Simulation summary

With SevenNet-0+D3(BJ) (machine-learned potential), we obtain for PbK2GeO4 (space group C2, No. 5) a bulk modulus B0 of 36 GPa. With SevenNet-l3i5 (machine-learned potential), we obtain for ZrO2 (space group Fm-3m) (on the lattice of CeO2) a bulk modulus B0 of 118 GPa. In the lab, ZrO2 (cubic, Fm-3m) shows a bulk modulus of 239 GPa (film, nanostructure, nanocrystalline, 5-10 nm grains, stabilizer-free, derived from indentation, nanoindentation). Calculations on Ta3Nb3C2P4 (space group P-3m1) with MACE-MPA-0 (machine-learned potential) yield a bulk modulus B0 of 171 GPa. Calculations on AlNi2Co (space group R-3m, No. 166) with EAM (force field) (remark: doubtful: it relaxed to a cell whose proportions differ from the given one's by over 8%) yield a bulk modulus B0 of 110 GPa. Calculations on ordered Sc0.5Ga0.5N (space group P4/mmm, No. 123) (fixed ScAlN2 cell) with PET-OMat-S (machine-learned potential) yield a bulk modulus B0 of 238 GPa. Calculations on ordered AlP0.5As0.5 (space group P-4m2, No. 115) (fixed Ga2PAs cell) with GFN1-xTB (tight binding) yield a bulk modulus B0 of 46 GPa. Calculations on Au2Sb (space group Fd-3m, No. 227) with PBEsol yield a bulk modulus B0 of 127 GPa. Calculations on galena (lead monosulfide) (space group Fm-3m, No. 225) with PET-OMAD-S (machine-learned potential) yield a bulk modulus B0 of 53 GPa. As measured, it has a bulk modulus of 52.88 GPa (galena, 298 K). Calculations on PdNi4 (space group Immm, No. 71) with PET-OMat-S (machine-learned potential) yield a bulk modulus B0 of 192 GPa. With PET-OMat-S (machine-learned potential), we obtain for SnGeC14 (space group P-42m) a bulk modulus B0 of 285 GPa. Calculations on Ni3Co2Fe (space group C2/m, No. 12) with PET-OMat-S (machine-learned potential) yield a bulk modulus B0 of 191 GPa. Calculations on rock-salt indium mononitride (fixed ZrN cell) with PET-MAD-S 1.6 (machine-learned potential) yield a bulk modulus B0 of 218 GPa. In the lab, unstrained InN (Fm-3m) shows a bulk modulus of 170 GPa.